We ran BLYP on scandium dioxide in C2/m ([100] axis strained uniaxially by +3%) and found that its strain energy per atom is 6.146 meV atom⁻¹ and its uniaxial normal stress (compression negative) is 6.342 GPa.

We ran r2SCAN+rVV10 on titanous fluoride in Pm$\bar{3}$m and found that its density of electronic states g(E) within roughly 0.2 eV on either side of the Fermi level is 0.561 states/eV per atom, its Fermi-surface average of v$_F$ is 2.547 10⁵ m/s, its DOS spin polarization near E$_F$ is 100 % and its largest local magnetic moment (spin contribution) is 0.791 μB.

We ran vdW-DF3-opt1 on Ag$_2$TlBiCl$_6$ in R3 and found that its calculated smallest direct gap is 2.418 eV.

When Hg4SeTe3 in Amm2 is calculated with PBEsol, the compression modulus is 44 GPa.

When TaBS in R-3m is calculated with r2SCAN+D3(BJ), the density of electronic states g(E) within roughly 0.2 eV on either side of the Fermi level is 0.153 states/eV per atom.

We ran PBEsol on MgTaF$_6$ in Fm$\bar{3}$m and found that its atomic volume is 16 Å³ per atom.

We ran r2SCAN+D3(BJ) on ordered Mg$_{0.5}$Cd$_{0.5}$O in R3m and found that its min. optical phonon freq. at Γ (imag. as negative) is 85.25 1/cm.

When titanium monosilicide in Cmcm is calculated with N12-SX, the density of electronic states g(E) within roughly 0.2 eV on either side of the Fermi level is 0.230 states/eV per atom and the Fermi-surface average of v$_F$ is 4.446 10⁵ m/s.

We ran r2SCAN on thallous hexafluorophosphate in R$\bar{3}$m and found that its atomic volume is 15 Å³ per atom. Measurements on TlPF6 (Pa-3) find a volume of 15.64 Å³/atom (diffraction).

We ran PBEsol on Ti$_3$TaN in Pm$\bar{3}$m and found that its Voigt-Reuss-Hill Poisson ratio ν$_{VRH}$ is 0.282, its isotropic aggregate V$_P$ is 6.365 km/s, its polycrystalline shear wave velocity is 3.505 km/s and its Debye characteristic temperature from elastic data is 481.8 K.

We ran BEEF-vdW on NbAsS in Immm and found that its density of electronic states g(E) within roughly 0.2 eV on either side of the Fermi level is 0.798 states/eV per atom.

When Au$_2$In$_5$Sn$_3$ in P1 is calculated with r2SCAN+SOC (remark: doubtful), the density of electronic states g(E) within roughly 0.4 eV on either side of the Fermi level is 0.379 states/eV per atom.

When InAl$_2$NP$_2$ in I$\bar{4}$m2 ([001] axis strained uniaxially by -1.5%) is calculated with PBEsol, the strain energy per atom is 0.755 meV atom⁻¹ and the uniaxial normal stress (compression negative) is -0.855 GPa.

When Cu$_2$Ag$_2$Zn in I4/mmm is calculated with r2SCAN, the density of electronic states g(E) within roughly 0.2 eV on either side of the Fermi level is 0.271 states/eV per atom.

When BaSrAuZn in R3m is calculated with vdW-DF3-opt1, the atomic volume is 35 Å³ per atom.

We ran PBEsol on RbIr$_2$As$_2$ in I4/mmm and found that its atomic volume is 22 Å³ per atom.

We ran HSE06 on ZnAl$_2$GeN$_4$ in Pm (remark: without LO-TO splitting) and found that its highest-frequency Γ mode without LO–TO splitting is 840 1/cm.

When CsInBr3 in Imm2 is calculated with DD-RSH-CAM, the calculated VBM–CBM gap is 5.3 eV.

We ran HSE06+D3(BJ) on Cu$_2$TeI$_6$ in R$\bar{3}$ and found that its compression modulus is 21 GPa.

When AgHg2InS4 in I-42m (+1% uniaxial strain along [001]) is calculated with r2SCANh, the calculated VBM–CBM gap is 0.9 eV.

When V$_2$Ga in I4/mmm is calculated with PET-MAD-S 1.6 (machine-learned potential), the min. optical phonon freq. at Γ (imag. as negative) is 216.7 1/cm.

We ran rVV10 on ZnSeSC$_2$O$_6$F$_6$ in R3 and found that its arithmetic mean of the Voigt and Reuss shear moduli is 10.84 GPa, its modulus of elasticity (Hill average) is 27.07 GPa, its highest Gamma-point phonon wavenumber of the calculated cell is 1129 1/cm, its ZnS$_2$C$_2$O$_6$F$_6$–ZnSe$_2$C$_2$O$_6$F$_6$ mixing energy (R$\bar{3}$ endmembers as reference) is 1.313 meV atom⁻¹ and its Voigt-Reuss-Hill Poisson ratio ν$_{VRH}$ is 0.248.

We ran LDA on PbSi$_3$CGe$_3$ in Amm2 and found that its atomic volume is 18 Å³ per atom.

We ran r2SCAN on Hf$_5$In in P$\bar{6}$2m and found that its ρλ along the c-axis is 18.48 10⁻¹⁶ Ω m².

We ran PET-MAD-S 1.6 (machine-learned potential) on CsBr2 in C2/m (on the lattice of FrBr2) (remark: without LO-TO splitting) and found that its highest-frequency Γ mode without LO–TO splitting is 227 1/cm.

When Y2Si in I4/mcm is calculated with PBEsol, the atomic volume is 25 Å³ per atom.

We ran HSE06 on InAl3PAs3 in Pmm2 (-1% uniaxial strain along [010]) and found that its calculated smallest direct gap is 2.015 eV.

We ran HSE12 on ordered Sn$_{0.125}$Ge$_{0.875}$ in P$\bar{4}$m2 (remark: without LO-TO splitting) and found that its highest-frequency Γ mode without LO–TO splitting is 295 1/cm. As measured, Sn0.125Ge0.875 (alloy, diamond cubic, biaxially strained, Fd-3m) has a highest zone-centre phonon of 295 cm⁻¹ (film, 125 K, Raman spectroscopy).

We ran r2SCAN on Sc4YAl3N8 in R3m and found that its hole eff. mass (directional harmonic avg.) is 0.445 m0.

We ran PBEsol on lutetium orthotantalate in I4$_1$/a and found that its calculated VBM–CBM gap is 4.3 eV.

We ran PET-OMat-S (machine-learned potential) on Ni4GaGe3 in Im-3m and found that its arithmetic mean of the Voigt and Reuss shear moduli is 11.53 GPa, its modulus of elasticity (Hill average) is 33.60 GPa, its C11 is 144.7 GPa, its C12 is 122.7 GPa, its C44 is 11.92 GPa and its Voigt-Reuss-Hill Poisson ratio ν$_{VRH}$ is 0.457.

When 1T-palladium diselenide is calculated with LDA, the atomic volume is 19 Å³ per atom. Measurements on PdSe2 (Pbca) find a volume of 21.20 Å³/atom (diffraction).